DFT results

[r2SCANh] cubic ZnTe (zinc telluride) (F-43m): G (polycrystalline average) = 25.6 GPa, tensile modulus (isotropic) = 65.5 GPa, ν (polycrystalline) = 0.282, elastic stiffness coefficient c11 = 72.3 GPa, elastic stiffness coefficient c12 = 39.0 GPa, elastic stiffness coefficient c13 = 39.0 GPa; vs observed: shear modulus = 23.4 GPa, Young's modulus = 60 GPa (polycrystal, 298 K), Poisson's ratio = 0.3, C11 = 71.3 GPa (cubic), C12 = 40.9 GPa (cubic)
[rev-vdW-DF2] Ti4Ni2O (Fd-3m): G (polycrystalline average) = 67.1 GPa, tensile modulus (isotropic) = 179 GPa, ν (polycrystalline) = 0.332, elastic stiffness coefficient c11 = 267 GPa, elastic stiffness coefficient c12 = 132 GPa, elastic stiffness coefficient c13 = 132 GPa; vs observed: Ti4Ni2O (phase not stated): Young's modulus = 261.9 GPa (reaction phase in brazed joint, nanoindentation)
[rev-vdW-DF2] otavite (CdCO3) (R-3c): G (polycrystalline average) = 34.3 GPa, tensile modulus (isotropic) = 92.3 GPa, ν (polycrystalline) = 0.345, elastic stiffness coefficient c11 = 182 GPa, elastic stiffness coefficient c12 = 94.0 GPa, elastic stiffness coefficient c13 = 75.0 GPa
[hybrid DFT (HSE06)] orthorhombic GdAlO3: G (polycrystalline average) = 122 GPa, tensile modulus (isotropic) = 306 GPa, ν (polycrystalline) = 0.248, elastic stiffness coefficient c11 = 301 GPa, elastic stiffness coefficient c12 = 127 GPa, elastic stiffness coefficient c13 = 121 GPa; vs observed: shear modulus = 120 GPa (perovskite, isotropic aggregate value)
[LAK] monticellite (CaMgSiO4) (Pnma): G (polycrystalline average) = 60.9 GPa, tensile modulus (isotropic) = 155 GPa, ν (polycrystalline) = 0.272, elastic stiffness coefficient c11 = 161 GPa, elastic stiffness coefficient c12 = 81.5 GPa, elastic stiffness coefficient c13 = 62.5 GPa; vs observed: shear modulus = 55.2 GPa (monticellite (olivine), single crystal, 298 K, isotropic average)
[DFT (r2SCAN)] alpha-Fe2O3 (R-3c): G (polycrystalline average) = 88.9 GPa, tensile modulus (isotropic) = 234 GPa, ν (polycrystalline) = 0.315, elastic stiffness coefficient c11 = 352 GPa, elastic stiffness coefficient c12 = 164 GPa, elastic stiffness coefficient c33 = 313 GPa; vs observed: shear modulus = 91 GPa (hematite, 298 K), Young's modulus = 200 GPa (hematite, approximate), Poisson's ratio = 0.308 (hematite, polycrystal, 298 K, ultrasonic interferometry), C11 = 355.9 GPa (single crystal, 298 K, ultrasonic), C33 = 299.2 GPa (single crystal, 298 K, ultrasonic)
[DFT (PBEsol)] CoF2 (P42/mnm): G (polycrystalline average) = 36.9 GPa, tensile modulus (isotropic) = 100 GPa, ν (polycrystalline) = 0.357, elastic stiffness coefficient c11 = 132 GPa, elastic stiffness coefficient c12 = 104 GPa, elastic stiffness coefficient c13 = 97.6 GPa; vs observed: shear modulus = 39.2 GPa (single crystal, Voigt-Reuss-Hill average of measured single-crystal constants), Poisson's ratio = 0.347 (rutile, 298 K, Hill average from single-crystal elastic constants, ultrasonic pulse)
[revTPSS] AuGa2 (Fm-3m): G (polycrystalline average) = 16.9 GPa, tensile modulus (isotropic) = 47.8 GPa, ν (polycrystalline) = 0.411, elastic stiffness coefficient c11 = 103 GPa, elastic stiffness coefficient c12 = 82.8 GPa, elastic stiffness coefficient c13 = 82.8 GPa